Calculated properties

Within GGA-PBEsol, Mg2Rh3In [Cmmm] (under uniaxial strain of -2.25% in the [100] direction, other dimensions fixed) is found to have a calculated E_gap of 0.00 eV.
LiInAs [P-3m1] was studied in HSE06 hybrid DFT, where its calculated E_gap equals 0.49 eV.
Within PBEsol+U, LaInO [P4/nmm] is found to have a calculated E_gap of 0.00 eV.
Within HSE06 hybrid DFT, ordered Mg0.8Zn0.2O [Immm] (biaxially strained by -2% in the (010) plane) is found to have a calculated E_gap of 5.47 eV.
ScRbO2 [R-3m] was studied in r2SCAN meta-GGA, where its calculated E_gap equals 1.49 eV.
Ni2AgCuIn2 [P3m1] (-3% biaxial strain in the (11-20) plane) was studied in HSEsol, where its calculated E_gap equals 0.00 eV.
Within HSE06 hybrid DFT, Co3N [P6322] (+0.75% uniaxial strain along [0001]) is found to have a calculated E_gap of 0.00 eV.
In experiments on unstrained V3Au (A15, Pm-3n), the band gap is 0 eV (a metal, no gap). Within GGA-PBEsol, A15 V3Au [Pm-3n] (+2.4% biaxial strain in the (001) plane) is found to have a calculated E_gap of 0.00 eV.
Within HSE12, CaFePtSi2 [I-4m2] is found to have a calculated E_gap of 0.00 eV.
Within DD-RSH-CAM, GaGeO3 [P-31m] is found to have a calculated E_gap of 5.22 eV.
Within HSE06 hybrid DFT, Hf4RhIn [P4/mmm] is found to have a calculated E_gap of 0.00 eV.
Within r2SCAN meta-GGA, CdZn4Se4Te [R3m] is found to have a calculated E_gap of 0.24 eV.
PbS2 [I4/mcm] (+1.2% uniaxial deformation along [100]) was studied in HSE06 hybrid DFT, where its calculated E_gap equals 0.54 eV.
Nb2SnS6 [P-3m1] was studied in M06-SX, where its calculated E_gap equals 0.00 eV.
Ba2CoSi [R3m] was studied in HSE06 hybrid DFT, where its calculated E_gap equals 0.00 eV.
Tl2PtCl6 [Fm-3m] was studied in HSE06 hybrid DFT, where its calculated E_gap equals 2.75 eV.
La4RuIrAg2 [Pm] was studied in BEEF-vdW, where its calculated E_gap equals 0.00 eV.
Experimentally, unstrained ZnO (P63mc) has a band gap of 3.2 eV (300 K). Within DFT-LDA, wurtzite ZnO [P63mc] (biaxially strained by +2.4% in the (10-10) plane) is found to have a calculated E_gap of 0.69 eV.
Within HISS, Sr2PtAl [R3m] (+2% uniaxial strain along [11-20]) is found to have a calculated E_gap of 0.00 eV.
When In0.6Al0.4P (alloy, P63mc) is measured, the band gap is 2.23 eV (nanostructure, 300 K, photoluminescence). ordered In0.6Al0.4P [R3m] was studied in HSE06 hybrid DFT, where its calculated E_gap equals 1.94 eV.
Within r2SCAN meta-GGA, MgZn5Se4Te2 [P3m1] is found to have a calculated E_gap of 1.17 eV.
Within AM05, HfAl2Mn3 [P4/mmm] (+1.8% shear deformation between [100] and [001]) is found to have a calculated E_gap of 0.00 eV.
CsKMg2P2 [P4mm] was studied in HSE06 hybrid DFT, where its calculated E_gap equals 2.15 eV.
Within r2SCAN+rVV10, AgNi2Au2Sn [Imm2] is found to have a calculated E_gap of 0.00 eV.
As measured, TlBiS2 (R-3m) has a band gap of 0.4 eV. Within r2SCAN meta-GGA, TlBiS2 [R-3m] is found to have a calculated E_gap of 0.72 eV.
Within HSE06 hybrid DFT, BeMg3Se4 [R3m] is found to have a calculated E_gap of 3.58 eV.
Within DD-RSH-CAM, MgCd5S6 [Cm] (-1.2% biaxial strain in the (010) plane) is found to have a calculated E_gap of 3.03 eV.
Ge3C [R-3m] (+1.6% biaxial strain in the (0001) plane) was studied in TM, where its calculated E_gap equals 0.00 eV.
Rb2SBr6 [Fm-3m] was studied in HSE06 hybrid DFT, where its calculated E_gap equals 2.36 eV.
Within B3LYP, Zr3S4Se2 [C2/m] is found to have a calculated E_gap of 1.63 eV.
Within HISS, Sc2Cu2Zn [Immm] is found to have a calculated E_gap of 0.00 eV.
Within optB88-vdW, SiCl3 [R-3] is found to have a calculated E_gap of 5.08 eV.